Simulation summary

## YInGaN3 (C2/m), at 3 GPa
LAK results
m_e*: 0.17 mₑ

## Ag2Se (I4/mmm), (001)-plane biaxial strain: +1%, cell clamped out of plane
DFT-PBE results
lowest q = 0 optical phonon frequency ν_opt (minus sign if imaginary): 15.53 cm^-1

## MoN2Zr (P-3m1), uniaxial strain ε = +1% along [1-100]
DFT (LDA) results
average volume per atom: 11 Å3/atom

## Al2Ni (P-3m1), uniaxial strain ε = -2.4% along [0001]
rev-vdW-DF2 results
remark: doubtful
⟨v_F⟩: 5.892 10⁵ m/s

## zinc-blende AlP (F-43m), under uniaxial strain of +3.6% in the [110] direction, other dimensions fixed
DFT-PBE results
lowest q = 0 optical phonon frequency ν_opt (minus sign if imaginary): 402.3 cm^-1

## cubic PbZrO3 (Pm-3m)
DFT-r2SCAN results
average volume per atom: 14 Å3/atom
experiment: PbZrO3 (Pbam): volume 14.27 Å³/atom (100 K, diffraction)

## ClNa2O8P (P3)
MACE-MPA-0 (machine-learned potential) results
remark: without LO-TO splitting
highest optical phonon frequency at Γ: 1098 cm^-1

## ScZn2Se3F (P-6m2)
PET-OMat-S (machine-learned potential) results
average volume per atom: 18 Å3/atom

## NiSn2Zn (P-3m1)
optB86b-vdW results
density of states at the Fermi level: 0.401 states/eV per atom
⟨v_F⟩: 8.735 10⁵ m/s

## TaNbN2 (Pm)
DFT-r2SCAN results
density of electronic states g(E) within roughly 0.4 eV on either side of the Fermi level: 0.119 states/eV per atom

## rock-salt AgCl
GFN1-xTB (tight binding) results
average volume per atom: 22 Å3/atom
experiment: volume 21.33 Å³/atom (diffraction)

## TiV (I4_1/amd)
MACE-MPA-0 (machine-learned potential) results
elastic stiffness coefficient c44: 15.77 GPa
ν_VRH: 0.423
longitudinal sound velocity v_l (polycrystalline): 4.728 km s⁻¹
transverse wave speed c_T in a polycrystalline solid: 1.727 km s⁻¹
Debye temperature (elastic): 237.3 K
experiment: TiV (alloy, Im-3m): Debye temperature 262 K (calorimetric, low-temperature specific heat)

## ordered BaZr0.5Ti0.5O3 (Fm-3m), uniaxial strain ε = -1% along [111]
DFT-PBE results
average volume per atom: 14 Å3/atom

## ordered Mg0.5Zn0.5O (Cm), uniaxial strain ε = +2% along [100]
PET-OMat-S (machine-learned potential) results
average volume per atom: 12 Å3/atom

## Cd3GaN (Pm-3m)
PET-OMAD-S (machine-learned potential) results
shear modulus (VRH average): 14.96 GPa
Young's modulus (Voigt–Reuss–Hill average): 42.03 GPa
elastic stiffness coefficient c11: 104.0 GPa
elastic stiffness coefficient c12: 58.21 GPa
elastic stiffness coefficient c44: 11.18 GPa
ν_VRH: 0.405

## Mo3NbS6Se6W2 (P-62m), under uniaxial strain of +3% in the [0001] direction, other dimensions fixed
rev-vdW-DF2 results
remark: doubtful
density of electronic states g(E) within roughly 0.4 eV on either side of the Fermi level: 0.206 states/eV per atom